Task: estimate the r2SCAN meta-GGA result for BaCdOS [Pnma, No. 62].
Answer: atomic volume 24.4 Å3/atom

Q: What does r²SCAN+D4 give for HfSb₂O₆ [P3, No. 143]?
A: The atomic volume is 13.6 Å3/atom.

Q: What does r²SCAN+rVV10 give for LiTiCoSn [F4̄3m, No. 216]?
A: The atomic volume is 13.8 Å3/atom.

Q: What does r2SCAN meta-GGA give for K₃Cu₃S₄ [P6̄m2, No. 187]?
A: The atomic volume is 24.6 Å3/atom.

Q: What does r2SCAN meta-GGA give for LiSr₂Mg₃ [P6₃/mmc, No. 194]?
A: The atomic volume is 31.6 Å3/atom.

Task: estimate the r2SCAN meta-GGA result for LiZrIn₂ [Cmmm, No. 65].
Answer: atomic volume 21.4 Å3/atom

Task: estimate the r2SCAN meta-GGA result for Ra₂Pd₂Tl [Immm, No. 71].
Answer: atomic volume 30.4 Å3/atom

Q: What does r2SCAN meta-GGA give for Li₈Pt₄GaSb₃ [P4̄3m, No. 215]?
A: The atomic volume is 15.2 Å3/atom.

Q: What does r²SCAN+D4 give for BiGa₂Te₂ [P3̄m1, No. 164]?
A: The atomic volume is 32.5 Å3/atom.

Q: What does r²SCAN+rVV10 give for La₃AlO [Pm3̄m, No. 221]?
A: The atomic volume is 25.3 Å3/atom.

Q: What does r2SCAN meta-GGA give for Ba₂PtBi₄ [Amm2, No. 38]?
A: The atomic volume is 34.1 Å3/atom.

Task: estimate the r²SCAN+rVV10 result for HgCrO4 [Pmn21].
Answer: atomic volume 14.0 Å3/atom

Q: What does r2SCAN meta-GGA give for Ac₅Ge₃ [P6₃/mcm, No. 193]?
A: The atomic volume is 34.8 Å3/atom.

Q: What does r2SCAN meta-GGA give for Mo₄C₂H [Fd3̄m, No. 227]?
A: The atomic volume is 11.0 Å3/atom.

Task: estimate the r²SCAN+D4 result for CuHgSeCl [Pmc2₁, No. 26].
Answer: atomic volume 24.1 Å3/atom
Experiment gives CuHgSeCl (Pbam) a volume of 23.54 Å³/atom (diffraction).

Task: estimate the HSE06+D3 result for Rb₆OSe₂ [Fm3̄m, No. 225].
Answer: atomic volume 30.3 Å3/atom